Formula; Space group; Theory; B0 [GPa]; experiment
KI (potassium iodide); Fm-3m, #225; PET-OMat, Reuss's bound at 300 K, on a structure that the potential relaxed and DFT didn't; 9; bulk modulus 11.7 GPa (rocksalt, 293 K)
Mo (molybdenum); -; r²SCAN, Reuss's bound at 300 K; 267; bulk modulus 272.5 GPa (300 K)
C16 Zr2Ni; -; LDA; 139; bulk modulus 119 GPa (CuAl2 type (C16), extrapolated to 0 K)
K2Mg(CO3)2 (dipotassium magnesium dicarbonate); R-3m, #166; vdW-DF2, Reuss's bound, as under hydrostatic pressure; 53; bulk modulus 57 GPa (single crystal, synchrotron single-crystal XRD in a diamond-anvil cell)